Crystal & Space group & System & Method & Remark & Result & experimental value \\
\hline
HfCoSi & F-43m & - & SevenNet-l3i5 (machine-learned potential) & - & G_VRH 52.79 GPa; aggregate Young's modulus Y (VRH) 139.7 GPa; c11 208.7 GPa; c12 93.29 GPa; c44 49.75 GPa & - \\
SnSi2 & I-4m2 & with the lattice vectors of GeSi2 & MACE-MPA-0 (machine-learned potential) & - & compression modulus 145 GPa & - \\
ZnSiPAs & R3m & - & PET-OMat-S (machine-learned potential) & - & formation enthalpy -0.1 eV per atom & - \\
InGa2AlSb4 & R3m & - & SevenNet-0 (machine-learned potential) & - & formation enthalpy -0.1 eV per atom & - \\
NbTe4 & P4/mcc & - & PET-OMat-S (machine-learned potential) & - & volume 30 Å³/atom & volume 28.88 Å³/atom (diffraction) \\
Ag2TaNbO6 & R3 & - & PW91 & - & volume 13 Å³/atom & - \\
MoReS2Se2 & P-6m2 & -1% axial strain in the [1-100] direction & PBE+D3(BJ) & - & volume 18 Å³/atom & - \\
CuInPCl & I212121 & +1% biaxial strain in the (001) plane & PBEsol & doubtful & average in-plane stress (tensile positive) 0.580 GPa & - \\
BaLa2TiO6 & R32 & 4 GPa & PBE & - & volume 17 Å³/atom & - \\
ordered Hf0.5Ti0.5Si & P21/m & biaxially strained by +2.4% in the (001) plane & LAK & - & calculated band-gap energy 0.0 eV & - \\
GaB3N2As2 & Pmm2 & with the lattice vectors of GaB3N2P2 & WC & - & calculated direct gap Eg,dir 1.097 eV & - \\
Co & Fm-3m & without spin polarization & PBEsol & - & total density of states (TDOS) at EF 2.202 states/eV per atom; avg. Fermi velocity vF 3.164 10⁵ m/s & - \\
ordered CdSe0.4Te0.6 & Cm & - & PBEsol & - & formation enthalpy -0.4 eV per atom & - \\
ordered In0.25Al0.75As & Amm2 & biaxially strained by -1% in the (010) plane & SevenNet-l3i5+D3(BJ) (machine-learned potential) & - & volume 24 Å³/atom & - \\
Pb3CdSe2Te2 & R3m & - & PBE & - & harmonic average of the effective mass of holes over crystal directions 0.322 m0 & - \\
Sr2HfSnO6 & I4/m & +1% axial strain in the [110] direction & SevenNet-0+D3(BJ) (machine-learned potential) & - & energy relative to the unstrained structure 0.913 meV per atom; uniaxial stress (+ tensile, − compressive) 2.132 GPa & - \\